Simulation summary

crystal & symmetry & theory & calculated energy band gap [eV] & observed \\
\hline
HMgO4Sb & No. 6 & r2SCAN & 3.02 & - \\
CuTaS3 & P21/m & r2SCAN & 0.49 & CuTaS3 (Pnma): optical gap = 1.0 eV (roughly, at an unstated temperature, by diffuse reflectance, on a powder) \\
K2AgRhCl6 & P21/c & HSEsol & 2.60 & - \\
betaII-lithium orthovanadate & - & r2SCAN+rVV10 & 4.45 & optical gap = 3.87 eV (single crystal, UV-visible transmission edge) \\
BrEu2I3 & No. 11 & r2SCAN+rVV10 & 0.89 & - \\
HgSSeTl & No. 5 & DD-RSH-CAM with spin-orbit coupling & 1.80 & - \\
GaNi2 & No. 194 & r2SCAN & 0.00 & - \\
BaPt & No. 62 & r2SCAN & 0.00 & - \\
Th2CTe2 & R-3m & r2SCAN+rVV10 & 0.00 & - \\
Cu2SiTe3 & No. 9 & HSE06 with spin-orbit coupling & 0.68 & - \\
BeF4Ge & No. 11 & HSE06 & 6.63 & - \\
Li2O5V2Zr & No. 15 & r2SCAN & 1.19 & - \\
As2GaK2Li & No. 72 & PBE & 1.01 & - \\
AgGdIn & No. 189 & r2SCAN & 0.00 & - \\
SrAlBO4 & Cc & HSE06 & 6.15 & - \\
Br6In2Zr & No. 128 & HSE06 & 3.05 & - \\
K2Te5 & No. 12 & HSE06 & 0.58 & - \\
chalcopyrite As2BeSi & - & HSE06 & 1.66 & - \\
AsBa2Cl & No. 166 & r2SCAN & 1.40 & - \\
BrITl2 & No. 225 & DD-r2SCANH with spin-orbit coupling & 1.81 & - \\
cubic strontium zirconate & - & HSE06 & 4.87 & - \\
B3LiMgNi4 & No. 21 & r2SCAN & 0.00 & - \\
tantalum pentabromide (TaBr5) & No. 12 & HSE06 & 2.96 & - \\
calcium carbide (CaC2) & No. 139 & HSE06 & 2.61 & - \\
GaNi2O4 & No. 227 & r2SCAN+U & 0.00 & - \\
CaY2S4 & I-42d & HSE06 & 3.12 & - \\
pyrite-type platinum diphosphide & No. 205 & HSE06 & 1.69 & - \\
vacancy-ordered double perovskite cesium titanium bromide & - & GW (G₀W₀@r2SCAN) & 3.67 & optical gap = 1.76 eV (diffuse reflectance) \\
Bi3F2O4Rb & No. 38 & G0W0 with spin-orbit coupling & 4.02 & - \\
PRhY & No. 194 & r2SCAN & 0.00 & - \\
Al3CoNi2Th3 & No. 189 & r2SCAN & 0.00 & - \\
CsCuScSe3 & No. 63 & r2SCAN+rVV10 & 0.00 & - \\